DFT results

1. Ba2Mn3As3F (P4/nmm): r2SCAN+rVV10 density 5.66 g/cm³, energy above competing phases -15 meV/atom, cohesive energy 4.32 eV/atom
2. LiSrBi intermetallic (P6̄2m): HSE06 theoretical least direct gap 1.18 eV, density 5.64 g/cm³, energy above competing phases 26 meV/atom
3. Li5CuO3 (Immm): r²SCAN density 2.86 g/cm³, energy above competing phases 81 meV/atom, cohesive energy 3.93 eV/atom
4. ScNiRhGa₄ intermetallic (P4/mmm): r²SCAN formation energy -0.64 eV/atom
5. GeAs (R3m): r2SCAN+D4 density 5.33 g/cm³, energy above competing phases 101 meV/atom, states at Fermi level 0.15 per eV per atom [measured: GeAs (tetragonal high-pressure phase (distorted NaCl), quenched, I4mm): density 6.1 g/cm³ (X-ray density)]
6. Li₃Ni₈B₆ (lithium nickel boride) (C222): PBE density 5.32 g/cm³, energy above competing phases 77 meV/atom, cohesive energy 4.99 eV/atom, states at Fermi level 0.51 per eV per atom
7. BC₂N (R3m): HSE06 formation energy -0.42 eV/atom
8. ZrTa₂B₂C (Cmmm): r²SCAN density 11.24 g/cm³, energy above competing phases 67 meV/atom, cohesive energy 7.79 eV/atom, states at Fermi level 0.19 per eV per atom
9. inverse perovskite Sc₃InN: PBE density 4.90 g/cm³, energy above competing phases -130 meV/atom, cohesive energy 5.11 eV/atom, states at Fermi level 0.49 per eV per atom
10. PbSiF₆ (R3̄m): HSE06 theoretical least direct gap 7.96 eV
11. CsLaRu₂O₇ (cesium lanthanum ruthenium oxide) (P4/mmm), metal: Li: r²SCAN reduction limit against Li 3.39 V, capacity for Li of the first step of reduction 25 mAh/g
12. PrRe₂B₆ (praseodymium rhenium boride) (Immm): PBE shear modulus 149 GPa, Young's modulus 374 GPa
13. CrVO₄ (chromium vanadium oxide) (Cmm2): r2SCAN+U largest atomic moment 2.32 μB, magnetisation 0.00 T, lead of parallel spins over the best other order -11.5 meV per magnetic atom [measured: CrVO4 (Cmcm): ordered moment 2.1 μB (powder, for Cr, 4.2 K, low-resolution neutron diffraction)]
14. Fe₅V₃O₁₂ (iron vanadium oxide) (C2): r2SCAN+U density 4.76 g/cm³, energy above competing phases 26 meV/atom
15. BiOF (Pbcm): r²SCAN density 9.16 g/cm³, cohesive energy 3.95 eV/atom [measured: BiOF (zavaritskite, P4/nmm): density 9 g/cm³ (synthetic)]
16. Cs₂Tl₄SbF₉ (Cm): HSE06 theoretical band gap 4.10 eV
17. BeHPO₄·5H₂O (P1): r2SCAN+rVV10 formation energy -1.46 eV/atom
18. Mg₃V₂O₅ (magnesium vanadium oxide) (R3m): r2SCAN+U volume 9.6 Å³/atom
19. OsO3 (Fd-3m): r²SCAN magnetic moment 0.00 μB/atom
20. Zr5C4O (C2/m): r²SCAN shear modulus 167 GPa, Young's modulus 401 GPa
21. Sc5ZnSb3 (P63/mcm): PBEsol (remark: the magnetic order is undecided) largest atomic moment 0.17 μB, magnetisation 0.04 T, size of the spin polarisation at Fermi level 3 %, lead of parallel spins over the best other order 1 meV per magnetic atom
22. ScMgTl intermetallic (Cmmm): r²SCAN density 6.74 g/cm³, energy above competing phases 53 meV/atom, cohesive energy 2.85 eV/atom, states at Fermi level 0.69 per eV per atom
23. CsK₂Lu₃O₆ (cesium potassium lutetium oxide) (C2/m): HSE06 with spin-orbit coupling band gap with spin-orbit coupling in HSE06 4.59 eV, spin splitting at the valence edge in HSE06 0.000 meV, Rashba coefficient of the valence edge in HSE06 0.00 eV Å, spin splitting at the conduction edge in HSE06 0.000 meV, Rashba coefficient of the conduction edge in HSE06 0.00 eV Å, valley splitting of the valence edge in HSE06 0.000 meV
24. YPdBr6 (P-1): r2SCAN+rVV10 theoretical least direct gap 0.36 eV
25. KRuS2 (C2/c): HSE06 theoretical band gap 0.00 eV
26. CsTlCr2Cl6 (Cc): r2SCAN+U+rVV10 energy above competing phases 7 meV/atom
27. LiAlVF₆ (lithium aluminum vanadium fluoride) (P4₂nm): r2SCAN+U theoretical band gap 3.74 eV
28. Zr3N3IF3 (P-1): HSE06 theoretical least direct gap 1.79 eV
29. GdCI (C2/m): r2SCAN+rVV10 volume 25.1 Å³/atom
30. LiVO₂ (lithium vanadium oxide) (P6₃/mmc): HSE06 theoretical band gap 1.55 eV
31. SrTa₂O₆ (strontium tantalum oxide) (P4/mmm), compare: structure: PBEsol against the same structure energy in PBEsol above the lower structure in its try's report 20 meV per atom
32. Rb₂PaWO₆ (rubidium protactinium tungsten oxide) (Fm3̄m): HSE06 formation energy -2.57 eV/atom